Calculated properties

[HSE06 hybrid DFT] CdS (R3m), (11-20) surface, 4.1 Å film: EA = 3.5 eV [experimental value: CdS (P63mc): electron affinity = 4.8 eV (single crystal, photoemission)]
[r2SCAN+SOC] Mg4Pt2GaSi(11-20) (#187), film 10.8 angstroms in thickness (remark: doubtful: it includes the strain energy of another functional's geometry): specific surface energy = 1.2 J/m^2
[r2SCAN+SOC] ZrAuZn2 (Fm-3m), (110) surface, 6.7 Å film: computed electronic band gap = 0.0 eV
[HSE06 hybrid DFT] ZrSnS3Se (#12), neutral vacant zirconium site (Va_Zr), 24-atom supercell: computed largest energy gap near the Fermi level = 0.756 eV, computed highest occupied to lowest unoccupied eigenvalue gap = 0.756 eV
[r2SCAN meta-GGA] TiIr8 (I4/mmm), (110) surface, 23.0 Å film: work function φ = 5.3 eV
[r2SCAN meta-GGA] AlB2-type TiB2 (P6/mmm), Pb substituting for Ti, 25% Pb: near-Fermi-level density of states (DOS, window half-width ≈ 0.4 eV) = 0.264 states/eV per atom
[SG4] Cs2KI3, (11-20) film, parent-cubic {110} orientation, thickness of about 10 Å, with replacement of the outermost cesium by sodium: ionization potential (IP) = 5.3 eV
[DD-r2SCANH] CsAuF4 (C2/m), Co substituting for Au (site 2 of 2), 1 in 4: computed largest energy gap near the Fermi level = 7.124 eV, computed highest occupied to lowest unoccupied eigenvalue gap = 7.124 eV, total magnetic moment per cell = 4 μB, largest single-site spin moment (m_max) = 3.372 μB
[r2SCAN+D3(BJ)] RhPt2Zn(10-10) (#166), film 7.9 angstroms in thickness: near-Fermi-level density of states (DOS, window half-width ≈ 0.2 eV) = 0.925 states/eV per atom, largest single-site spin moment (m_max) = 1.147 μB
[PET-OMAD-S (machine-learned potential)] Rb2TeCl2Br4 (#87): enthalpy of formation = -1.2 eV/atom
[r2SCAN+rVV10] LuPb2SbO6 (#12), neutral oxygen interstitial (O_i), 30-atom supercell (remark: doubtful: the cell's symmetry or starting geometry may have kept it from a lower structure): total magnetic moment per cell = 2 μB, largest single-site spin moment (m_max) = 1.095 μB
[r2SCAN+D3(BJ)] Zr2PdGe2 (#12), neutral vacant zirconium site (Va_Zr) (15-fold site), vs. pure elements, 30 atoms/cell: formation enthalpy = 3.8 eV
[revTPSS] ordered WSe0.5Te1.5 (#11), sheet, 2-layer: EA = 3.6 eV
[r2SCAN+D3(BJ)] TaNb2P3 (#8), neutral antisite niobium on the tantalum sublattice (Nb_Ta) (site 2 of 2), vs. pure elements, 48 atoms/cell: formation enthalpy = -0.2 eV
[DFT (PBEsol)] Ba2Hf2ZrO8 (#12): enthalpy of formation = -3.4 eV/atom
[HSE12] rocksalt gallium mononitride(110), film 7.5 angstroms in thickness: computed electronic band gap = 0.6 eV [experimental value: bulk GaN (P63mc): band gap = 3.44 eV (direct)]
[OFR2] Mg3Pt12Ag (#123): near-Fermi-level density of states (DOS, window half-width ≈ 0.4 eV) = 0.779 states/eV per atom
[DFT (PBEsol)] RbAuS2 (P4/mbm), (100) surface, 15.3 Å film: ionization potential (IP) = 5.3 eV
[r2SCAN meta-GGA] Ti3Ge (#223), neutral vacant titanium site (Va_Ti), Ge-rich limit, 32-atom supercell: formation enthalpy = 0.8 eV
[PET-MAD-S 1.6 (machine-learned potential)] PdSnTe4 (#14): enthalpy of formation = -0.2 eV/atom
[TM] YCoAl5 (P4/mmm): near-Fermi-level density of states (DOS, window half-width ≈ 0.4 eV) = 0.316 states/eV per atom
[CAM-B3LYP] Li2MoOF5 (#8), neutral antisite molybdenum on the lithium sublattice (Mo_Li), 27-atom supercell: computed highest occupied to lowest unoccupied eigenvalue gap = 3.549 eV, total magnetic moment per cell = 6 μB
[DFT-LDA] AsSe2, neutral As vacancy in a sheet, 30-atom cell (remark: doubtful): total magnetic moment per cell = 0.000 μB, largest single-site spin moment (m_max) = 0.000 μB
[DFT (PBEsol)] TiAgIn(100) (#12), film 14.3 angstroms in thickness: work function φ = 4.2 eV
[HSE06 hybrid DFT] TlSe-type KInS2 (I4/mcm), neutral K interstitial, 32-atom cell, from the pure elements (remark: doubtful: it includes the strain energy of another functional's geometry): formation enthalpy = 2.7 eV
[DFT (PBEsol)] Zr4Co (#72): near-Fermi-level density of states (DOS, window half-width ≈ 0.2 eV) = 1.416 states/eV per atom, Hill shear modulus = 18.85 GPa, Young's modulus E in the Hill approximation = 53.34 GPa, polycrystalline Poisson's ratio ν (Hill average) = 0.415, longitudinal wave speed c_L in a polycrystal = 4.268 km/s, polycrystalline transverse sound velocity = 1.628 km/s
[HSE06 hybrid DFT] Mg2ZnS2Se(100) (#36), film 6.0 angstroms in thickness: computed electronic band gap = 3.8 eV
[HSE06 hybrid DFT] Zr5In(100) (#65), film 8.8 angstroms in thickness: work function φ = 3.8 eV
[PET-OMAD-S+D3(BJ) (machine-learned potential)] Sn2BiSbSeS4 (#8): enthalpy of formation = -0.5 eV/atom
[MS-B86bl] Ti3Pd4In2(10-10) (#164), film 7.7 angstroms in thickness: net magnetization = 0.2 μB per atom
[MS-PBEl] BaSrCdAs2 (Cmc21), (100) surface, 9.0 Å film: ionization potential (IP) = 3.5 eV
[HSE06 hybrid DFT] In3NPSb (Cm), neutral Sb vacancy (site 2 of 2), 36-atom cell: near-Fermi-level density of states (DOS, window half-width ≈ 0.4 eV) = 0.100 states/eV per atom